{"compound": "alpha-GaPO4", "system": "+0.75% biaxial strain in the (0001) plane", "method": "GGA-PBE", "calculated minimum direct band gap [eV]": 4.503, "measured": "unstrained GaPO4 (P3121): band gap = 7.1 eV"}
{"compound": "Cd3MgZn2O6", "space_group": "P31m", "system": "+0.5% uniaxial strain along [11-20]", "method": "r²SCAN", "calculated bandgap [eV]": 0.8}
{"compound": "chalcopyrite ZnSiAs2", "method": "GGA-PBEsol", "me* [m0]": 0.34}
{"compound": "Li3V6O16", "space_group": "Pm", "method": "r²SCAN", "maximum local spin moment [μ_B]": 0.640}
{"compound": "In6MoO12", "space_group": "R-3", "method": "GGA-PBE", "remark": "doubtful: it includes the strain energy of another functional's geometry", "enthalpy of formation [eV/atom]": -1.6}
{"compound": "NbTi2VSi4", "space_group": "Pmm2", "method": "BLYP", "remark": "doubtful: the k-mesh, or the interpolation on it, may be too coarse", "electronic DOS in a window of about ±0.2 eV centered on the Fermi energy [states/eV per atom]": 0.619}
{"compound": "Y3GaO6", "space_group": "R3", "method": "GGA-PBEsol", "calculated bandgap [eV]": 4.0, "measured": "Y3GaO6 (Cmc21): band gap = 5.49 eV (powder, UV-visible absorption)"}
{"compound": "CaMgSn2", "space_group": "P4/mmm", "method": "GGA-PBE", "atomic volume [Å3/atom]": 26}
{"compound": "NaVW2O8", "space_group": "P2/c", "method": "PBE+U", "unit-cell edge length a [Å]": 10.03, "b [Å]": 5.805, "c lattice constant [Å]": 5.114, "angle β between the conventional lattice vectors a and c [deg]": 90.70}
{"compound": "orthorhombic LaTaO4", "system": "-2.4% biaxial strain in the (001) plane", "method": "MACE-MPA-0 (machine-learned potential)", "total energy per atom referenced to zero strain [meV per atom]": 10.56, "half-trace of the in-plane stress tensor (compression negative) [GPa]": -4.969}
{"compound": "AsNbO4", "space_group": "Pna21", "system": "+1.6% uniaxial strain along [001]", "method": "GGA-PBEsol", "total energy per atom referenced to zero strain [meV per atom]": 1.464, "uniaxial stress (tension positive) [GPa]": 2.371}
{"compound": "Bi2RuFeO6", "space_group": "C2/m", "system": "at 3 GPa", "method": "DFT-LDA", "calculated bandgap [eV]": 0.0}
{"compound": "CdHgSSe", "space_group": "P3m1", "system": "-1.6% uniaxial strain along [0001]", "method": "Stillinger-Weber (force field)", "remark": "without LO-TO splitting", "ω_max(Γ) [cm⁻¹]": 347}
{"compound": "Cr2PBr2I", "space_group": "Pmm2", "method": "rev-vdW-DF2", "net magnetic moment μ [μ_B/atom]": 1.0}
{"compound": "In2AlGaO6", "space_group": "R3", "system": "-3% biaxial strain in the (0001) plane", "method": "GGA-PBE", "atomic volume [Å3/atom]": 11}
{"compound": "LaZnPO", "space_group": "P4/nmm", "method": "GW (G0W0@PBEsol)", "calculated bandgap [eV]": 1.5, "measured": "band gap = 1.5 eV (approximate)"}
{"compound": "CsCl-type RbI", "system": "on the lattice of KI", "method": "MACE-MPA-0 (machine-learned potential)", "remark": "without LO-TO splitting", "ω_max(Γ) [cm⁻¹]": 70, "measured": "RbI (Fm-3m): highest zone-centre phonon = 76 cm⁻¹ (film, far-infrared transmission)"}
{"compound": "PbGeC2", "space_group": "P3m1", "method": "PET-MAD-S 1.6 (machine-learned potential)", "elastic stiffness constant C44 [GPa]": 73.26, "Poisson's ratio (Hill)": 0.229, "polycrystalline P-wave velocity [km/s]": 5.439, "transverse elastic wave velocity in the polycrystal [km/s]": 3.224, "Debye temperature (elastic) [K]": 430.0}
{"compound": "HfSSe", "system": "2D sheet, +0.8% biaxial strain in its plane", "method": "MACE-MPA-0 (machine-learned potential)", "lowest zone-centre optic mode frequency (negative when imaginary) [cm⁻¹]": 113.1}
{"compound": "B3NP2", "space_group": "Imm2", "system": "+1% biaxial strain in the (100) plane", "method": "GGA-PBEsol", "orientationally averaged effective hole mass (harmonic average) [m0]": 0.285, "total energy per atom referenced to zero strain [meV per atom]": 3.222, "half-trace of the in-plane stress tensor (compression negative) [GPa]": 5.535}
{"compound": "B1 InSe", "system": "at 1 GPa", "method": "GGA-PBE", "electronic DOS in a window of about ±0.2 eV centered on the Fermi energy [states/eV per atom]": 0.506}
{"compound": "TaMoTe4", "system": "2D sheet, +3% biaxial strain in its plane", "method": "GGA-PBEsol", "electronic DOS in a window of about ±0.2 eV centered on the Fermi energy [states/eV per atom]": 0.744}
{"compound": "PI3", "space_group": "R-3", "system": "at 2 GPa", "method": "rev-vdW-DF2", "calculated minimum direct band gap [eV]": 1.638}
{"compound": "Sn2Si6CGe7", "space_group": "P3m1", "method": "GFN1-xTB (tight binding)", "atomic volume [Å3/atom]": 22}